{"formula": "Co3 Cu3 Ni1 Zn1", "sg": "P-6m2, hexagonal", "case": "at 4 GPa", "xc": "PW91", "calculated band gap [eV]": 0.00}
{"formula": "CdHgIn2Al2O8", "sg": "Pm", "xc": "PBE", "shortest distance from In to its first shell of neighbours [Å]": 2.181, "longest distance from In to its first shell of neighbours [Å]": 2.249}
{"formula": "ZrMoPBr", "sg": "Pmm2", "xc": "optB88-vdW", "density of states within about 0.2 eV of the Fermi level [states/eV per atom]": 0.366, "mean Fermi velocity [10⁵ m/s]": 4.302}
{"formula": "GaSb", "sg": "P4/mmm", "case": "on the lattice of AlSb", "xc": "PBE", "density of states within about 0.2 eV of the Fermi level [states/eV per atom]": 0.529, "mean Fermi velocity [10⁵ m/s]": 12.61}
{"formula": "C1 Ga1 Ru3", "sg": "Pm-3m, cubic", "xc": "PET-OMat-S (machine-learned potential)", "longitudinal speed of sound in a polycrystal [km/s]": 6.505, "transverse speed of sound in a polycrystal [km/s]": 3.654, "elastic Debye temperature [K]": 515.1}
{"formula": "Hf1 N6 Ti5", "sg": "P2/m, monoclinic", "case": "biaxially strained by -3.6% in the (001) plane, cell otherwise fixed", "xc": "PBEsol", "density of states within about 0.4 eV of the Fermi level [states/eV per atom]": 0.354, "energy relative to the unstrained cell [meV/atom]": 58.91, "mean in-plane stress, positive in tension [GPa]": -29.02}
{"formula": "6H-zinc selenide", "case": "uniaxial strain ε = +1.5% along [1-100]", "xc": "RPBE", "hole mass (harmonic mean over directions) [m_e]": 0.267, "observed": "unstrained ZnSe (F-43m): hole mass 0.6 m_e (density-of-states)"}
{"formula": "PdNiSi", "sg": "P-62m", "case": "+3% uniaxial strain along [0001]", "xc": "PBEsol", "mean transverse strain [%]": -1.267}
{"formula": "Al1 B1 N1 P1", "sg": "P-6m2, hexagonal", "case": "[1-100], [11-20] shear strain component = +3%", "xc": "PET-MAD-S 1.6+D3(BJ) (machine-learned potential)", "remark": "without LO-TO splitting", "top optical phonon [cm⁻¹]": 1052}
{"formula": "Hf1 N2 Zr1", "sg": "P4/mmm, tetragonal", "xc": "PBE", "remark": "without LO-TO splitting", "top optical phonon [cm⁻¹]": 495}
{"formula": "Ag1 Bi1 Br5 Cs2 I1", "sg": "I4mm, tetragonal", "case": "at 6 GPa", "xc": "PBEsol", "mean electron mass [electron masses]": 0.26}
{"formula": "Al2 C3 Hf5", "sg": "R-3m, rhombohedral", "xc": "PBE", "lattice constant a [Å]": 3.283, "lattice constant c [Å]": 51.12, "density [g/cm³]": 10.25, "mean distance to the nearest neighbour [Å]": 2.411}
{"formula": "Cr3 Si4 V1", "sg": "R3, rhombohedral", "case": "under biaxial strain of +0.8% in the (0001) plane", "xc": "LDA", "volume [Å³ per atom]": 11.9}
{"formula": "As2 In5 P1 Sb2", "sg": "R3m, rhombohedral", "xc": "revTPSS", "remark": "doubtful: it includes the strain energy of another functional's geometry", "energy of formation [eV per atom]": -0.08}
{"formula": "F2 Mo1 N2 W1", "sg": "P-6m2, hexagonal", "xc": "vdW-DF-cx", "density of states within about 0.2 eV of the Fermi level [states/eV per atom]": 1.224}
{"formula": "Al3 Pd4 Sn1", "sg": "R3, rhombohedral", "xc": "r²SCAN", "density [g/cm³]": 8.420, "mean distance to the nearest neighbour [Å]": 2.588, "lattice constant a [Å]": 7.005, "lattice constant c [Å]": 8.707, "mean distance from the Sn site to its 13 nearest neighbours [Å]": 2.884}
{"formula": "W3VO8", "sg": "Cmmm", "xc": "PBE", "remark": "doubtful", "density of states within about 0.4 eV of the Fermi level [states/eV per atom]": 0.449}
{"formula": "K1 La1 Te2", "sg": "R-3m, rhombohedral", "xc": "PBE", "volume [Å³ per atom]": 39.7, "observed": "volume 38.36 Å³/atom (diffraction)"}
{"formula": "Br1 Cl1 Li2", "sg": "P3m1, trigonal", "case": "under biaxial strain of +1% in the (0001) plane", "xc": "PBEsol", "volume [Å³ per atom]": 22.5}
{"formula": "cubic strontium fluoride", "xc": "PBEsol", "static permittivity": 7.1, "observed": "static permittivity 6.5 (fluorite, 298 K)"}
{"formula": "PZT 50/50", "sg": "P4/mmm, tetragonal", "xc": "MACE-MPA-0 (machine-learned potential)", "remark": "without LO-TO splitting", "top optical phonon [cm⁻¹]": 716}
{"formula": "Bi2S3", "sg": "R-3m", "case": "-1.5% biaxial strain in the (0001) plane", "xc": "LDA", "calculated band gap [eV]": 0.69, "observed": "unstrained Bi2S3 (Pnma): band gap 1.3 eV (298 K)"}
{"formula": "Al1 Co1 N2 Ti4", "sg": "P-6m2, hexagonal", "case": "at 1.5 GPa", "xc": "r²SCAN", "volume [Å³ per atom]": 12.2}
{"formula": "ScF3", "sg": "R-3c", "xc": "r²SCAN", "density [g/cm³]": 2.587, "mean distance to the nearest neighbour [Å]": 2.022, "lattice constant c [Å]": 14.01, "mean distance from the Sc site to its 6 nearest neighbours [Å]": 2.022, "observed": "density 2.62 g/cm³"}